Simulation summary

## SrZnO₂ in Cmcm, no. 63
SevenNet-0 (machine-learned potential) results
volume: 14.3 Å3/atom
expt.: SrZnO2 (Pnma): volume 13.90 Å³/atom (diffraction)

## Pb₃ZnSTe₂Se in Pm, no. 6, +1.2% [001] uniaxial strain
TASK results
calculated band-gap energy: 1.70 eV

## Ta₈Zr₃Nb in C2/m, no. 12
DFT-r2SCAN results
B0: 153 GPa

## La4CS2 in Cmmm
optB88-vdW results
calculated band-gap energy: 0.00 eV

## NbZn₂Al in P4/mmm, no. 123
DFT-r2SCAN results
density of states within about 0.2 eV of the Fermi energy: 0.216 states/eV per atom
mean Fermi velocity ⟨vF⟩: 7.126 10⁵ m/s

## LiCu₃TiTe₄ in P4̄3m, no. 215, (111) in-plane biaxial strain of +3%
rSCAN results
calculated direct band gap: 1.509 eV

## RuCu₂Al₃ in P3̄m1, no. 164
HSE03+SOC results
volume: 13.2 Å3/atom

## InGa3Sb2As2 in Amm2
SevenNet-0 (machine-learned potential) results
elastic Debye temperature θD: 200.7 K

## ordered In₀.₈Al₀.₂As₀.₈Sb₀.₂ in R3m, no. 160, sheared by +0.75% between the [11̄00] and [112̄0] axes
PET-MAD-S 1.6+D3(BJ) (machine-learned potential) results
strain-induced change in total energy: 0.109 meV atom⁻¹
τ_shear: 0.184 GPa

## Nb₂RuMo in C2/m, no. 12
r2SCAN+SOC results
volume: 16.2 Å3/atom

## TiW2N3 in R32
DFT-r2SCAN results
intrinsic resistivity at 300 K: 25.9 μΩ-cm

## HgZn3SSe3 in Cm
DFT (LDA) results
ΔEf: -0.51 eV atom⁻¹

## ordered InSe₀.₇₅S₀.₂₅ in R3m, no. 160
DFT-r2SCAN results
direction-averaged hole mass mh (harmonic mean): 0.260 m0

## Hf₂MoPd in P4/mmm, no. 123
DFT-PBEsol results
remark: without LO-TO splitting
top zone-centre optical mode: 204 cm^-1

## TiPdGe in P6̄2m, no. 189
optB88-vdW results
density of states within about 0.2 eV of the Fermi energy: 0.555 states/eV per atom

## Sr2IrPtIn4 in Amm2
r2SCAN+rVV10 results
volume: 24.0 Å3/atom

## LaScTa₂O₈ in C2, no. 5, (100) in-plane biaxial strain of -1%
DFT-PBEsol results
remark: without LO-TO splitting
top zone-centre optical mode: 797 cm^-1

## TiLi in P4/nmm, no. 129
HISS results
volume: 19.1 Å3/atom

## Pd3Al in P63/mmc
DFT-PBEsol results
calculated band-gap energy: 0.00 eV

## half-Heusler TaIrGe
MN12-L results
calculated direct band gap: 1.902 eV

## Cu₂GaPSe₄ in I4̄2m, no. 121, constrained to the Cu₂GaAsSe₄ lattice
DFT-r2SCAN results
density of states within about 0.2 eV of the Fermi energy: 0.185 states/eV per atom

## TiIrBi in F-43m
PBEsol+DMFT results
calculated band-gap energy: 0.56 eV

## Zr2VSi2Ge in Cmmm
DFT (LDA) results
remark: doubtful: it includes the strain energy of another functional's geometry
ΔEf: -0.47 eV atom⁻¹

## Rb2HfBrI5 in I4mm
AM05 results
remark: doubtful: it includes the strain energy of another functional's geometry
ΔEf: -1.34 eV atom⁻¹